Within BEEF-vdW, CdI2-type vanadium diiodide in #164 is found to have a mean atomic volume of 35.5 Å³ per atom.
L10 CoPt in #123 was studied in AM05, where its mean atomic volume equals 12.9 Å³ per atom. Measurements on it find a volume of 13.34 Å³/atom (diffraction).
CsRbMg$_{3}$SiAs$_{4}$ in #3 was studied in DFT (LDA), where its mean atomic volume equals 26.0 Å³ per atom.
ordered Ge$_{2.5}$Si$_{0.5}$N$_{4}$ in #166 was studied in DFT (PBEsol), where its mean atomic volume equals 9.7 Å³ per atom.